Simulation summary

compound, symmetry, system, functional, remark, computed bandgap energy [eV], measured
WScO₄, I4₁/a, -, PBEsol, -, 0.00, -
Pt₂Te₂Se₃S₅, P1, -, HSE06, -, 0.66, -
Cd₅TaSc₄, P4/mmm, -, HSE06, -, 0.00, -
argutite (germanium dioxide), -, -, PBE0@PBE, -, 4.18, "band gap = 4.6 eV (rutile, single crystal, spectroscopic ellipsometry)"
InNi₆Mn, P4/mmm, -, rSCAN, -, 0.00, -
Sr4PBiS, I4mm, at 1 GPa, HSEsol, -, 1.04, -
Al₁₀Cu₂NbTaTi₂, I4/mmm, -, PBEsol+SOC, -, 0.00, -
Ru₂V₃, P4/mmm, -, EV93, -, 0.00, -
ScKSe₂, P3m1, -, DD-RSH-CAM, -, 3.10, -
NaSbV₄O₁₂, P1̄, +3% (001) biaxial strain, HSE06, -, 2.54, -
HgFe₄Ta, F4̄3m, -, HSE06, -, 0.00, -
TaMnRhPt, Pmmm, spins up-up-down, LDA, -, 0.00, -
CH₆N₃O₄Re, P1̄, under 6 GPa, HSE06+D3(BJ), -, 4.35, -
α-zinc pyrovanadate, -, -, HSE06, -, 4.04, -
Fe₂Pb₃O₄Cl₂, I4/mmm, -, BEEF-vdW, -, 0.00, -
GaBNP, Cmm2, -, LDA, -, 0.52, -
In₂CuPd, P6̄m2, -, HISS, -, 0.00, -
W3MoO12, I4mm, -2% biaxial strain in the (110) plane, evGW0@PBEsol, -, 1.34, -
NdCuIn3, I4mm, -, HSE12, -, 0.00, -
AlGaSc₂N₄, I4̄, "ε_[110] = +1.5%, uniaxial", DSH, -, 4.62, -
PbRbAs, P6₃mc, -, GW (G₀W₀@PBE), doubtful: the result may have an error that comes from the set-up or the analysis, 0.64, -
MnFeGe, Pmmn, +2.4% biaxial strain in the (001) plane, HSE06, -, 0.00, -
rhenium triboride, R3̄m, +3% (0001) biaxial strain, HSE06, -, 0.00, -
In₂RuYb, Cmcm, lattice parameters set to YbNiIn₂ values, HSEsol, -, 0.00, -
HfTeHI, R3m, "[11̄00], [0001] shear strain component = +4.5%", r2SCAN, -, 1.68, -
Nb₂CaS₆, C2/m, "under uniaxial strain of -3% in the [100] direction, other dimensions fixed", N12-SX, -, 1.67, -
PbInScCl₆, P312, -, WC, -, 3.12, -
Xe, P63/mmc, -, HSE06+D3, -, 7.38, Xe (Fm-3m): band gap = 9.3 eV (exciton series limit in absorption and reflection)
SnAl₂GaRhSc₃Ge, Imm2, -, HSE06, -, 0.00, -
RhZr₃, Pm3̄n, -, LDA, -, 0.00, "RhZr3 (phase not stated): band gap = 0 eV (a metal, no gap)"
indium disilicate, C2/m, -, HSE06, -, 4.75, -
Pt₂Ag₃Ti₃, R3̄m, -, HSE06, -, 0.00, -